Cs2Pb2ClBr5 (Fmm2), -1.6% biaxial strain in the (010) plane by PBEsol → calculated E$_g$^dir 1.594 eV
CsLiSnN$_2$ (P-4m2, No. 115), (001) biaxial strain, ε = +1% by PBE0@PBE → calculated E$_g$^dir 2.415 eV
GaB$_2$N$_3$ (Cmcm, No. 63) by HSE06 → calculated E$_g$^dir 3.996 eV
rhombohedral potassium niobium oxide, uniaxial [11-20] strain of +1% by HSE06@PBE → calculated E$_g$^dir 5.036 eV
HfGeO4 (Cmmm), +3% biaxial strain in the (001) plane by HSE06@PBE → calculated E$_g$^dir 3.436 eV
B1 aluminum nitride by HSE06 → calculated E$_g$^dir 7.335 eV [experiment: AlN (F-43m): smallest direct gap = 5.93 eV (film, spectroscopic ellipsometry)]
HfSnSi$_2$O$_8$ (P2, No. 3) by mBJ → calculated E$_g$^dir 5.316 eV
HfZrO$_4$ (HZO) (I-4m2, No. 119), +3% shear, axes [110] and [001] by HSE06+D3(BJ)-ATM → calculated E$_g$^dir 5.945 eV
YGaAl$_2$N$_4$ (C2/m, No. 12), lattice parameters set to YScAl$_2$N$_4$ values by PBEsol → calculated E$_g$^dir 1.800 eV
ZrGeO$_4$ (zirconium germanate) (Cmmm, No. 65), at p = 6 GPa by GW (G0W0@PBE) → calculated E$_g$^dir 2.976 eV
tetragonal bismuth chloride oxide (P4/nmm, No. 129) by HSE06 → calculated E$_g$^dir 4.107 eV [experiment: smallest direct gap = 3.5 eV (298 K, optical absorption)]
Li$_3$OBr (lithium oxybromide) (Pm-3m, No. 221), lattice parameters set to Li$_3$OCl values by HSE06@PBE → calculated E$_g$^dir 6.097 eV